BeCdSi2As4 (No. 82) by MACE-MPA-0 (machine-learned potential) → cell volume per atom 22.2 A^3/atom
C22H18O2 (No. 2), at 3 GPa by r2SCAN+D3(BJ) → cell volume per atom 7.8 A^3/atom; vs measured: C22H18O2 (P-1) at ambient pressure: volume 9.35 Å³/atom (100 K, diffraction)